DFT results

1. CsIrSe2 (cesium iridium selenide) (space group P63/mmc), fixed CsIrS2 cell: B3LYP calculated lowest direct bandgap 2.416 eV
2. ordered PbSe0.8Te0.2 (space group R-3m), -1% biaxial strain parallel to (0001): HSE06 calculated lowest direct bandgap 0.823 eV, strain-induced change in total energy 1.398 meV atom⁻¹, ⟨σ_∥⟩ (tension positive) -0.749 GPa
3. CdP2 (cadmium phosphide) (space group Pna21), under uniaxial strain of -0.5% in the [010] direction: HSE06 calculated lowest direct bandgap 2.483 eV [expt.: unstrained CdP2 (P43212): band gap = 2.06 eV (single crystal, 300 K)]
4. AgHg2AlS4 (space group I-42m): HSE06 calculated lowest direct bandgap 1.576 eV
5. ZnSe (zinc selenide) (space group P3m1), fixed ZnS cell: HSE06 calculated lowest direct bandgap 3.166 eV [expt.: unstrained ZnSe (cubic, F-43m): band gap = 2.8 eV]
6. ordered Hg0.8Zn0.2S (space group R3m): HSE06 calculated lowest direct bandgap 0.694 eV
7. SrCaAuSb (strontium calcium gold antimonide) (space group F-43m): HSE06 calculated lowest direct bandgap 0.697 eV, directionally averaged hole effective mass (harmonic mean) 0.119 m_e
8. SrS3 (strontium sulfide) (space group P-421m): evGW0@r2SCAN calculated lowest direct bandgap 3.273 eV
9. GaTaO4 (gallium tantalum oxide) (space group Cmmm), under uniaxial strain of +1% in the [100] direction: QSGW calculated lowest direct bandgap 4.652 eV
10. In2Si2S3O3 (space group P1), under uniaxial strain of +2% in the [001] direction, other dimensions fixed: HSE06 calculated lowest direct bandgap 2.866 eV, strain-induced change in total energy 2.549 meV atom⁻¹, stress along the uniaxial loading direction (positive for tension) 2.354 GPa
11. Ag2NaAsSe4 (space group I-4): rev-vdW-DF2 calculated lowest direct bandgap 0.300 eV
12. orthorhombic LaScO3 (space group Pnma), biaxially strained by +1.6% in the (001) plane, cell otherwise fixed: GW (G0W0@HSE06) calculated lowest direct bandgap 6.785 eV [expt.: unstrained LaScO3 (Pnma): band gap = 6.0 eV (onset of optical conductivity)]
13. BaCa2SeO6 (space group R-3): r2SCAN+D4 calculated lowest direct bandgap 3.555 eV
14. MgBeSn2P2As2 (space group P1), +1% biaxial strain parallel to (001): DD-r2SCANH calculated lowest direct bandgap 1.607 eV
15. RhVO4 (rhodium vanadium oxide) (space group I41md), fixed RhTaO4 cell: HSE06 calculated lowest direct bandgap 1.507 eV
16. stannite Cu2HgSnSe4 (space group I-42m): HSE06 calculated lowest direct bandgap 0.322 eV [expt.: band gap = 0.17 eV (stannite, 300 K, direct)]